First-principles data

Compound  Space group  Case  Functional  Computed smallest direct gap [eV]  measured
orthorhombic La$_4$Se$_3$O$_4$  #38  -  hybrid DFT (HSE06)  2.105  band gap 1.89 eV (diffuse reflectance)
tetragonal Cu$_2$GaScS$_4$  #121  -  N12-SX  2.353  -
Li2MgTiSe4  P2/m  on the lattice of Li2MgZrSe4  SCAN0  1.851  -
RbHS  P21/m  -  SOGGA11  4.624  -
pyrite-type GeN$_2$  -  +1.5% biaxial strain parallel to (001)  hybrid DFT (HSE06)  4.053  -
hexagonal Al$_2$O$_3$ (aluminum(III) oxide)  #194  P = 12 GPa  DFT (PBEsol)  4.681  Al2O3 (R-3c) at ambient pressure: band gap 8.8 eV
tetragonal ordered Ga$_{0.5}$Al$_{0.5}$N  #123  -  SCAN0  4.735  -
Sn2CN4  Aea2  +1.2% uniaxial strain along [001]  hybrid DFT (HSE06)  2.945  -